Simulation summary

cubic GaRhV₆ in Pm3̄
functional: DFT-PBEsol
electronic density of states near the Fermi level (within about 0.2 eV): 1.101 states/eV per atom
isotropic shear modulus μ (Hill approximation): 96.52 GPa
E_Hill: 251.3 GPa
C11: 367.7 GPa
C12: 133.1 GPa
C44: 84.72 GPa

rhombohedral Ru₂W₃Ta₂ in R3̄m
functional: PET-MAD-S 1.6 (machine-learned potential)
compression modulus: 226 GPa

rhombohedral Sn₂Ge₃SSe₄ in R3m
functional: PET-OMat-S (machine-learned potential)
isotropic shear modulus μ (Hill approximation): 18.60 GPa
E_Hill: 47.08 GPa
C11: 75.01 GPa
C12: 21.76 GPa
C13: 24.68 GPa
C33: 32.94 GPa

tetragonal InAgHf₂ in P4/mmm
functional: DFT-PBEsol
volume per atom: 19.7 Å^3/atom

rhombohedral Cd₃Mg₂S₅ in R3m, -0.75% biaxial strain in the (0001) plane
functional: MN15
computed Eg: 4.03 eV

tetragonal MoW₂Ta₂ in I4mm
functional: r²SCAN+SOC
remark: doubtful: it includes the strain energy of another functional's geometry
formation energy per atom: -0.13 eV atom⁻¹

hexagonal Sc₂SeP in P6₃/mmc
functional: DFT-HSE06
volume per atom: 19.5 Å^3/atom

orthorhombic Al₂CuCo in Cmme
functional: DFT-PBEsol
remark: without LO-TO splitting
highest phonon wavenumber at q = 0 (without LO–TO splitting): 524 cm-1

C54 TiGe2 in Fddd, +2% biaxial strain in the (100) plane
functional: MS-PBEl
volume per atom: 16.3 Å^3/atom
expt.: unstrained TiGe2 (Fddd): volume 15.97 Å³/atom (diffraction)

hexagonal PtIrLa in P6̄m2, on the lattice of LaIrNi
functional: rSCAN
computed Eg: 0.00 eV

rhombohedral MgCaLi₂Br₆ in R3
functional: r²SCAN+D3(BJ)
hole eff. mass (directional harmonic avg.): 1.006 m_e

TiAu5 in P-62m
functional: HISS
lowest zone-center optical phonon frequency (negative if imaginary): 53.01 cm-1

monoclinic InRb₂SbTe₄ in P2/m
functional: optB88-vdW
formation energy per atom: -0.65 eV atom⁻¹

rhombohedral Na₃TeO₃F₃ in R3
functional: SevenNet-l3i5 (machine-learned potential)
lowest zone-center optical phonon frequency (negative if imaginary): 123.7 cm-1

cubic lithium caesium sulphate in F4̄3m
functional: AM05
Poisson's ratio (Voigt–Reuss–Hill average): 0.281
polycrystalline longitudinal sound velocity: 4.397 km s⁻¹
transverse wave speed cT in a polycrystalline solid: 2.427 km s⁻¹
Debye temperature from elastic wave velocities: 311.4 K

cubic Ga₄IrRu₃ in Im3̄m
functional: r²SCAN+rVV10
remark: doubtful: it includes the strain energy of another functional's geometry
mixing enthalpy with respect to Pm3̄m IrGa and Pm3̄m RuGa: -37.51 meV/atom